{"compound": "rhombohedral TiMo6S8", "space_group": "R-3, #148", "method": "PBEsol", "bulk modulus B [GPa]": 107}
{"compound": "orthorhombic MnSe2", "space_group": "Pnnm, #58", "method": "r2SCAN", "bulk modulus B [GPa]": 53, "experiment": "MnSe2 (Pa-3): bulk modulus 56.1 GPa (powder, synchrotron X-ray diffraction in a diamond-anvil cell)"}
{"compound": "tetragonal Lu2Ta5V3Fe20", "space_group": "I-4m2, #119", "method": "PBEsol", "bulk modulus B [GPa]": 148}
{"compound": "trigonal Ba2LaSnTe2", "space_group": "P-3m1, #164", "method": "r2SCAN", "bulk modulus B [GPa]": 33}
{"compound": "trigonal Mg8VO9", "space_group": "P-31m, #162", "method": "r2SCAN", "bulk modulus B [GPa]": 169}
{"compound": "tetragonal Mn3Co4Ge", "space_group": "I4/mmm, #139", "method": "r2SCAN", "bulk modulus B [GPa]": 206}
{"compound": "Sc2Mn3Co", "space_group": "Cmcm", "method": "r2SCAN", "bulk modulus B [GPa]": 85}
{"compound": "orthorhombic PtBe2B2", "space_group": "Aea2, #41", "method": "r2SCAN", "bulk modulus B [GPa]": 218}
{"compound": "tetragonal LiZn2GaSe4", "space_group": "I-42m, #121", "method": "r2SCAN+rVV10", "bulk modulus B [GPa]": 54}
{"compound": "rhombohedral CoV2N3", "space_group": "R-3m, #166", "method": "PBEsol", "bulk modulus B [GPa]": 352}
{"compound": "D019 Mn3Ga", "space_group": "P63/mmc, #194", "method": "r2SCAN", "bulk modulus B [GPa]": 85}
{"compound": "rhombohedral GeSb2S4", "space_group": "R-3m, #166", "method": "r2SCAN+rVV10", "bulk modulus B [GPa]": 41}
{"compound": "triclinic AlSi5B23", "space_group": "P1, #1", "method": "r2SCAN+rVV10", "bulk modulus B [GPa]": 170}
{"compound": "trigonal CaFeAlGe2", "space_group": "P3m1, #156", "method": "r2SCAN", "bulk modulus B [GPa]": 63}
{"compound": "monoclinic CdInBiTe", "space_group": "P2/m, #10", "method": "r2SCAN+rVV10", "bulk modulus B [GPa]": 27}
{"compound": "rhombohedral Li2HgO2", "space_group": "R-3m, #166", "method": "r2SCAN", "bulk modulus B [GPa]": 64}